- Mo3W5 (Pmm2), neutral Mo vacancy (next to 2 Mo and 6 W), 32-site supercell: GGA-PBEsol mean density of states in a window of roughly ±0.4 eV centred on E_F 0.544 states/eV per atom
- Zn2ZrY(110) surface (Fm-3m), 7.2 Å thick layer: HSE06 vacuum work function 3.8 eV
- Au3Mg2Ca3 (P63/mcm), neutral Mg antisite on the Ca site, 32-atom simulation cell, with respect to the elemental phases: HSE06 (remark: doubtful: it includes the strain energy of another functional's geometry) formation enthalpy 0.3 eV
- Cu2SrSi2 (I4/mmm): r²SCAN a-axis lattice constant 4.170 Å, c 9.915 Å [lab value: a = 4.2, c = 10 Å (diffraction)]
- Ba8Cu3Au3Zn2 (Fmm2): PET-OMAD-S (machine-learned potential) shear modulus (VRH average) 10.87 GPa, Young's modulus E in the Hill approximation 28.32 GPa, maximum phonon frequency at Γ (simulation cell) 149.6 cm⁻¹, ν (Hill average) 0.302, aggregate compressional wave velocity V_P 2.413 km/s, transverse wave speed c_T in a polycrystalline solid 1.284 km/s
- InAgCa2(110) surface (Fm-3m), 5.3 Å thick layer: GGA-PBEsol vacuum work function 3.1 eV
- Bi2Mn2Ca (P-3m1): rMS-RPBEl max. atomic spin moment m_s 4.232 μ_B [lab value: ordered moment = 3.85 μB (trigonal CaAl2Si2-type, for Mn, neutron diffraction)]
- La3CaTe4 (Cmmm), neutral Te vacancy (next to 1 Ca and 5 La), 32-site supercell: HSE06 mean density of states in a window of roughly ±0.4 eV centred on E_F 0.474 states/eV per atom
- FeMnGe (Pnma): GGA-PBEsol mean density of states in a window of roughly ±0.4 eV centred on E_F 0.585 states/eV per atom, spin polarization around the Fermi energy -45.76 %, shear modulus (VRH average) 64.11 GPa, Young's modulus E in the Hill approximation 171.0 GPa, max. atomic spin moment m_s 2.933 μ_B, ν (Hill average) 0.334
- SnNbK2O6 (Fm-3m), vanadium substituting for Nb, substituted fraction x = 1/4: GGA-PBEsol energy of substitution 2.2 eV
- Sc2Rh4ZnIn (C2/m): GGA-PBEsol volume 15 A^3/atom
- MoV2B6 (P6/mmm), neutral Mo vacancy, 54-site supercell: r²SCAN+SOC mean density of states in a window of roughly ±0.4 eV centred on E_F 0.382 states/eV per atom
- Al7Sr2Si (P-4m2): HSE06 mean density of states in a window of roughly ±0.4 eV centred on E_F 0.241 states/eV per atom
- Mg2NaKP2 (P4mm), neutral P vacancy (site 2 of 2), 24-site supercell: GGA-PBEsol (remark: doubtful) net spin magnetization integrated over the cell 0.148 μ_B, max. atomic spin moment m_s 0.006 μ_B
- GaPt2Zr2(010) surface (C2/c), 11.2 Å thick layer: vdW-DF2 vacuum work function 4.2 eV
- KNa2Sb, (110) film, about 8 Å thick, with Ag for the outermost Na: GGA-PBEsol vacuum work function 3.6 eV